First-principles data

At the DD-r2SCANH with spin-orbit coupling level, MgLi2Br4 (No. 65) shows an excess of the least direct gap over the band gap by DD-r2SCANH of 0.00 eV.
At the r2SCAN level, thorium silicate (No. 230) shows a formation energy of -3.41 eV per atom. In experiments on ThSiO4 (thorite, I41/amd), the formation enthalpy is -2117.5 kJ/mol (298.15 K).
At the r2SCAN level, the (001) face of Ag5Pt13Mg2 (No. 12) (remark: on the Pt side of (001), next to Pt) shows a barrier to splitting gaseous H2O in r2SCAN of 0.57 eV, a barrier to splitting adsorbed H2O in r2SCAN of 0.91 eV, a transition-state energy for splitting H2O in r2SCAN of 0.57 eV and an energy of H2O's fragments side by side in r2SCAN of 0.19 eV.
According to an estimate of Ce³⁺'s light (PBEsol ΔSCF and a learned potential's force constants), Ba3Si2O5Br4 (No. 90) (remark: in a strongly distorted host) has an estimated Stokes shift of Ce³⁺ of 0.18 eV and an estimated width of each of Ce³⁺'s two emission bands at 300 K of 161 meV.
At the r2SCAN+U+rVV10 level, Cu5CdSi8O24H4 (No. 2) shows a shear modulus of 31 GPa and a Young's modulus of 79 GPa.
At the r2SCAN level, the (01-12) face of AgTlO2 (No. 166) shows a work function of 5.57 eV.
According to r2SCAN, the (110) face of Pd5Sb3 (No. 15) has a surface energy of 0.67 J/m².
According to r2SCAN, AlY2Si2 (No. 71) has a density of 4.26 g/cm³, an energy above competing phases of -6 meV/atom, a cohesive energy of 5.01 eV/atom and a states at Fermi level of 0.46 per eV per atom.
At the HSE06 level, Ga11AlO18 (Cm) shows a calculated band gap of 4.42 eV.
At the r2SCAN level, MoNb2BaO6 (No. 63) shows a density of 5.87 g/cm³, an energy above competing phases of 57 meV/atom and a cohesive energy of 6.49 eV/atom.
According to r2SCAN, aluminum tantalate (No. 88) has a bulk modulus of 258 GPa.
At the r2SCAN level, a neutral O vacancy in BaLa2Cu2O7 (I4/mmm) (O-rich) shows a formation energy of 0.56 eV.
According to r2SCAN+rVV10, Zn11Ni8CaGe4 (No. 44) has a bulk modulus of 131 GPa.
According to r2SCAN+rVV10, Na3HI2 (Pnma) has a hole self-trapping energy of 0.69 eV and a depth of the self-trapped hole's level of 1.95 eV.
According to r2SCAN+U, the (100) face of V2Ca4O9 (No. 14) (same facet, different termination) (remark: perhaps lowered by a distortion) has a surface energy of 0.54 J/m².
According to RPBE, the (0001) face of In2Ni3Ge (No. 191) (slab: large) has an adsorption energy of H by RPBE of -0.50 eV, an adsorption energy of Cl by RPBE of -0.60 eV and an adsorption energy of H less that of Cl by RPBE of 0.09 eV.